Calculated properties

When a neutral vacancy on the chlorine sublattice (site 1 of 2) in Fr$_{2}$AsCl$_{5}$ in I4mm, tetragonal (32 atoms/cell) is calculated with r2SCAN meta-GGA, the total spin moment m$_{s}$ of the cell is 1 μB and the largest atomic spin magnetic moment is 0.481 μB.

When a neutral Ga-on-N antisite in Ti4CuGaN2 in P-6m2 (32-atom cell) is calculated with HSE06 hybrid DFT, the density of states within about 0.4 eV of the Fermi energy is 0.422 states/eV per atom.

We ran DFT (PBEsol) on a neutral vacancy on the aluminum sublattice in vanadium chromium aluminum boride VCr$_{2}$AlB$_{4}$ in Pmmm, orthorhombic (32 atoms/cell) and found that its density of states within about 0.4 eV of the Fermi energy is 0.500 states/eV per atom.

When a (100) slab of K$_{2}$MgGeS$_{4}$ in C2, monoclinic (10.6 Å thick) is calculated with HISS+SOC (remark: doubtful: it includes the strain energy of another functional's geometry), the surface energy σ is 0.33 J/m².

We ran r2SCAN meta-GGA on a neutral Cd interstitial in CdPd3O4 in Pm-3n (32-atom cell) and found that its density of states within about 0.4 eV of the Fermi energy is 0.212 states/eV per atom.

We ran DFT (PBEsol) on the (100) surface of CaZnGa3 in I4mm (4.1 Å film) and found that its density of states within about 0.2 eV of the Fermi energy is 0.507 states/eV per atom.

When a silver-on-palladium substitution (next to 2 Cu, 2 In and 8 Pd) in intermetallic Pd$_{6}$CuIn in P4/mmm, tetragonal (on 1 of 24 sublattice sites) is calculated with r2SCAN meta-GGA, the unit-cell parameter a is 3.938 Å, the unit cell dimension c is 7.802 Å, the doped-site bond distance d$_{avg}$, averaged over the 12 nearest neighbours is 2.791 Å and the volume change per atom is 0.500 %.

We ran r2SCAN meta-GGA on a neutral vacancy on the gallium sublattice (site 1 of 6) in Ga$_{6}$P$_{3}$As$_{2}$Sb in Pmm2, orthorhombic (24 atoms/cell) (remark: doubtful: the moment doesn't fit the electron count, so bands are partly filled on this k-mesh) and found that its total spin moment m$_{s}$ of the cell is 1.467 μB and its largest atomic spin magnetic moment is 0.137 μB.

When a neutral zirconium antisite on the manganese site in manganese zirconium oxide MnZrO$_{3}$ in R3c, rhombohedral (40 atoms/cell) is calculated with optB88-vdW, the total spin moment m$_{s}$ of the cell is 3 μB and the largest atomic spin magnetic moment is 4.402 μB.

When CsCaHCl$_{2}$ in P4/mmm, tetragonal is calculated with r2SCAN meta-GGA, the elastic stiffness coefficient c$_{44}$ is 16.86 GPa, the Hill-averaged Poisson ratio is 0.242, the longitudinal sound speed in the polycrystalline material is 4.111 km s⁻¹, the polycrystalline shear wave velocity is 2.398 km s⁻¹ and the Debye temperature from elastic constants is 262.4 K.

We ran r2SCAN meta-GGA on a neutral vacancy on the aluminum sublattice in intermetallic La$_{5}$Ga$_{4}$Al in P4/mmm, tetragonal (40-atom simulation cell, with respect to the elemental phases) and found that its defect formation enthalpy ΔH$_{f}$ is 1.04 eV.

When the neutral arsenic self-interstitial in Ag$_{3}$AsO$_{4}$ in P$\bar{1}$, triclinic (32 atoms/cell) is calculated with TASK, the computed maximum bandgap in the neighbourhood of the Fermi energy is 0.556 eV and the computed energy of the lowest unoccupied state relative to the highest occupied state is 0.000 eV. Experiment gives undoped Ag3AsO4 (P-43n) a band gap of 1.6 eV (powder).

When MnFePtNi3 in P4mm is calculated with DFT (PBEsol), the bulk modulus B is 189 GPa.

When the neutral scandium self-interstitial in intermetallic Sc$_{2}$AuGa$_{3}$ in P3m1, trigonal (36 atoms/cell) is calculated with r2SCAN meta-GGA, the largest host-atom relaxation distance is 0.578 Å.

We ran r2SCAN meta-GGA on a (100) slab of Sc$_{2}$Mn$_{2}$CSi$_{2}$ in I4/mmm, tetragonal (7.5 Å thick) and found that its E$_{vac}$ − E$_{F}$ is 3.76 eV.

When a (100) slab of MgSeO$_{4}$ in I$\bar{4}$, tetragonal (10.8 Å thick) is calculated with HSE06 hybrid DFT (remark: doubtful: it includes the strain energy of another functional's geometry), the surface energy σ is 0.42 J/m².

When a neutral vacancy on the vanadium sublattice (site 3 of 3) in intermetallic V$_{6}$WMo in P4/mmm, tetragonal (32 atoms/cell) is calculated with DFT (PBEsol), the density of states within about 0.4 eV of the Fermi energy is 1.263 states/eV per atom.

When a calcium-on-magnesium substitution in wurtzite MgSe in P6$_{3}$mc, hexagonal (on 1 of 18 sublattice sites) is calculated with rVV10, the computed maximum bandgap in the neighbourhood of the Fermi energy is 2.419 eV and the computed energy of the lowest unoccupied state relative to the highest occupied state is 2.419 eV. When undoped MgSe (zinc blende, F-43m) is measured, the band gap is 4.05 eV (300 K).

We ran DFT (PBEsol) on Fe2Ge in P-62m and found that its density of states within about 0.4 eV of the Fermi energy is 0.759 states/eV per atom, its near-E$_{F}$ spin polarization is -57.14 % and its largest atomic spin magnetic moment is 2.282 μB.

We ran optPBE-vdW on LaCrCl5F in I4mm and found that its net magnetic moment μ is 0.38 μ_B/atom.

When YLuSc$_{2}$InN$_{5}$ in C2, monoclinic is calculated with HSE06 hybrid DFT, the volume per atom is 12.7 Å³/atom.

When a (11$\bar{2}$0) slab of Sc$_{2}$TeS in P6$_{3}$/mmc, hexagonal (3.8 Å thick) is calculated with HSE06 hybrid DFT, the computed E$_{g}$ is 0.00 eV.

We ran DFT (PBEsol) on Cd substituting for Sn in Hf3C2Sn in P63/mmc (1 in 6) and found that its energy of substitution is 0.64 eV.

When an aluminum-on-cobalt substitution in intermetallic Zr$_{2}$CoNi in P2$_{1}$/m, monoclinic (x_Al = 12.5%) is calculated with DFT-LDA, the density of states within about 0.4 eV of the Fermi energy is 0.811 states/eV per atom.